First-principles data

## TiMoN2 (titanium molybdenum nitride) (P-3m1, no. 164)
DFT (PBEsol) results
atomic volume: 9.6 Å^3/atom

## Ag3Mn2FeO6 (silver manganese iron oxide) (P-3m1, no. 164)
PBE+U results
atomic volume: 13.0 Å^3/atom

## RbO3I (R3m, no. 160)
DFT (PBE) results
atomic volume: 19.9 Å^3/atom
lab value: RbO3I (Pm-3m): volume 18.47 Å³/atom (diffraction)

## CrPS4 (chromium thiophosphate) (C2/m, no. 12), ferromagnetic configuration
optB88-vdW results
atomic volume: 20.4 Å^3/atom
lab value: CrPS4 (C2): volume 20.16 Å³/atom (diffraction)

## TaNbO5 (Pmn21), +1.5% biaxial strain in the (010) plane
PET-MAD-S 1.6+D3(BJ) (machine-learned potential) results
atomic volume: 14.1 Å^3/atom

## Ba2BiVO6 (barium bismuth vanadium oxide) (P4/mmm, no. 123)
CHGNet 0.3.0 (machine-learned potential) results
atomic volume: 15.3 Å^3/atom

## Ga4P3As (Amm2, no. 38), +2.25% uniaxial deformation along [100]
DFT (LDA) results
atomic volume: 20.5 Å^3/atom

## NdFe4As12 (Im-3)
DFT (PBE) results
atomic volume: 17.1 Å^3/atom